First-principles data

| Formula | Symmetry | Case | Method | Remark | Result | experiment |
|---|---|---|---|---|---|---|
| rock-salt ZrN | - | - | DFT (PBEsol) | - | volume 12 Å^3/atom | volume 11.99 Å³/atom (diffraction) |
| monoclinic HfSiO4 | C2 | - | DFT (PBEsol) | doubtful | E_form -3.1 eV atom⁻¹ | HfSiO4 (hafnon (zircon structure), I41/amd): formation enthalpy -2050.6 kJ/mol (298 K, drop solution calorimetry) |
| cubic WS3 | Pm-3m | +2.4% biaxial strain in the (111) plane, other dimensions held | DFT (PBEsol) | doubtful | frequency of the lowest Γ-point optical mode (negative values denote imaginary frequencies) -40.04 1/cm | - |
| monoclinic MoWS2Se2 | Cm | - | r2SCAN+D3(BJ) | without LO-TO splitting | highest phonon wavenumber at q = 0 (without LO–TO splitting) 436 1/cm | - |